Simulation summary

| Formula | Space group | Method | Remark | Volume [Å³/atom] | experiment |
|---|---|---|---|---|---|
| tetragonal ZrNb2Mo intermetallic | No. 123 | r2SCAN+SOC | - | 19 | - |
| LiNbO3-type ZnSnO3 | - | HSE06 | - | 11 | - |
| orthorhombic Fr3CsCuBr3 (francium cesium copper bromide) | No. 38 | HSE06 | - | 53 | - |
| tetragonal CaZn3Ta4N4O8 | No. 111 | GGA-PBEsol | - | 12 | - |
| α-CaF2 | - | TM | - | 13 | volume 13.59 Å³/atom (diffraction) |
| cubic Ba2As (barium arsenide) | No. 225 | r²SCAN | - | 40 | Ba2As (I4/mmm): volume 38.07 Å³/atom (diffraction) |
| Ni4Zn | I4/m | GGA-PBEsol | - | 11 | - |
| monoclinic Ce2Br5 (cerium bromide) | No. 11 | GGA-PBEsol | - | 31 | - |
| orthorhombic CaNi2Al2 intermetallic | No. 69 | GGA-PBEsol | - | 16 | - |
| CsK2At3 | P-3m1 | HSE06 | - | 54 | - |
| monoclinic CuSO4 | No. 11 | rVV10 | not the ground state | 13 | CuSO4 (Pnma): volume 11.27 Å³/atom (100 K, diffraction) |
| tetragonal HfNbPd intermetallic | No. 129 | MACE-MPA-0 (machine-learned potential) | - | 18 | - |